Simulation summary

Hf₂SSe₃, two-dimensional structure by HSE03 → calculated minimum direct band gap 1.120 eV
CaTiO₃ in No. 148 by r²SCAN → calculated minimum direct band gap 4.156 eV [expt.: CaTiO3 (orthorhombic perovskite, Pnma): smallest direct gap = 3.5 eV (Gamma-Gamma, approximate)]
LaScAl2O6 in Imm2 by GGA-PBE → calculated minimum direct band gap 3.698 eV
ZrTiO₄ in No. 115, at 5 GPa by GW (G0W0 from PBE) → calculated minimum direct band gap 3.980 eV [expt.: ZrTiO4 (alloy, Pbcn) at ambient pressure: band gap = 3.65 eV (diffuse reflectance at room temperature)]